AlLi₅N₂Te (P4/mmm) / hybrid DFT (HSE06) / theoretical energy band gap 1.32 eV
2H-WSe2 (P63/mmc), +2% biaxial strain in the (0001) plane, other dimensions held / GW (G0W0 from PBE) / theoretical energy band gap 1.24 eV [experiment: unstrained WSe2 (2H, P63/mmc): band gap = 1.2 eV]
FeI2 (C2/m) / rVV10 / magnetic moment 0.00 μ_B/atom
P₂Ru₂Y (I4/mmm), -2% [001] uniaxial strain / DFT-PBE / cell volume per atom 15.6 Å3/atom
GePtZr (F-43m) / PW91 / average electron effective mass 1.14 mₑ
2H-copper indium oxide, +0.8% (11-20) biaxial strain / DFT-PBEsol / out-of-plane strain normal to (11-20) -0.824 %
Cd₅MgSe₃Te₃ (P3m1) / PET-OMAD-S (machine-learned potential) / shear modulus (VRH average) 13.23 GPa / polycrystalline Young's modulus (Hill) 36.06 GPa / single-crystal elastic constant C11 65.80 GPa / single-crystal elastic constant C12 34.95 GPa / single-crystal elastic constant C13 30.44 GPa / single-crystal elastic constant C33 70.42 GPa
LiLuO₂ (R-3m) / DFT-PBEsol / hole conductivity effective mass (directional harmonic mean) 2.303 mₑ
wurtzite indium(III) antimonide / DFT-PBE / frequency of the lowest Γ-point optical mode (negative values denote imaginary frequencies) 29.51 1/cm
ordered Sc₀.₂₅Ga₀.₇₅N (Pm-3m), (110) biaxial strain, ε∥ = +1.5%, ε⊥ = 0 / DFT-PBEsol (remark: without LO-TO splitting) / ω_max(Γ) 560 1/cm
BiLi₂NbSe₆ (P4/m), pressure: 1 GPa / DFT-PBEsol / volumetric change -1.698 %
C₂Si (P3m1) / HSE06@PBE / theoretical energy band gap 2.20 eV